DFT results

| compound | space group | case | experiment | functional | remark | result |
|---|---|---|---|---|---|---|
| NiTiO2Br2 | - | two-dimensional (2D) nanosheet | - | GGA-PBE | doubtful | electron affinity χ 5.8 eV |
| MoSeTe | P21/m | -1.6% biaxial strain in the (001) plane | - | PBE+D3(BJ) | - | maximum first-shell bond length around molybdenum 2.819 Å; strain along the (001) plane normal 2.268 % |
| FeMn2CSn | No. 123 | - | - | r2SCAN meta-GGA | - | magnetization M 1.5 μB/atom |
| BiSbSeTe2 | - | two-dimensional (2D) nanosheet | - | GGA-PBE | doubtful | electron affinity χ 4.6 eV |
| LiSr3SbO6 | No. 167 | - | - | revPBE | - | E_form -2.3 eV/atom |
| Hg8S7Se | No. 156 | - | - | DFT-LDA | - | V/N 25 Å³ per atom |
| InAlO3 | No. 221 | at p = 6 GPa | - | DFT-LDA | - | V/N 9 Å³ per atom |
| Li3N | No. 191 | (10-10) in-plane biaxial strain of +3% | - | GGA-PBEsol | doubtful | softest optical mode frequency at q = 0 (negative if unstable) -79.48 cm^-1; average ε_∞ 6.058 |
| Sn2GeSi | R3m | +3.6% biaxial strain in the (0001) plane | - | DFT-LDA | - | calculated band-gap energy 0.0 eV |
| L12 Ni3Fe | Pm-3m | - | C11 = 250.8 GPa (rectangular parallelepiped resonance) | PW91 | - | mean density of states in a window of roughly ±0.2 eV centred on E_F 0.807 states/eV per atom; average Fermi velocity 2.991 10⁵ m/s; spin polarisation near the Fermi level -61.74 %; isotropic shear modulus μ (Hill approximation) 94.29 GPa; E_VRH 243.7 GPa; elastic stiffness coefficient c11 275.0 GPa |
| CsNaCl2 | No. 166 | (0001) in-plane biaxial strain of -1.5% | - | PET-OMAD-S (machine-learned potential) | - | V/N 30 Å³ per atom |
| α-SnSe | Pnma | - | SnSe (Fm-3m): volume = 27.27 Å³/atom (diffraction) | rev-vdW-DF2 | - | V/N 27 Å³ per atom |
| In3Ga2AlN6 | No. 8 | +1% [001] uniaxial strain | - | SevenNet-0 (machine-learned potential) | - | E_strained − E_unstrained 0.710 meV/atom; longitudinal stress in uniaxial tension (+) or compression (−) 1.680 GPa |
| HfZrCN | No. 160 | - | - | DFT-LDA | - | mean density of states in a window of roughly ±0.2 eV centred on E_F 0.236 states/eV per atom; average Fermi velocity 8.570 10⁵ m/s |
| SnSiO4 | No. 65 | +0.8% [100] uniaxial strain | - | r2SCAN meta-GGA | - | calculated smallest valence-to-conduction band gap at the same k-point 2.905 eV |
| Li2VBiO6 | No. 146 | (0001) in-plane biaxial strain of +2% | - | GGA-PBEsol | - | E_strained − E_unstrained 6.066 meV/atom; direction-averaged in-plane stress σ_ip (positive for tension) 4.742 GPa |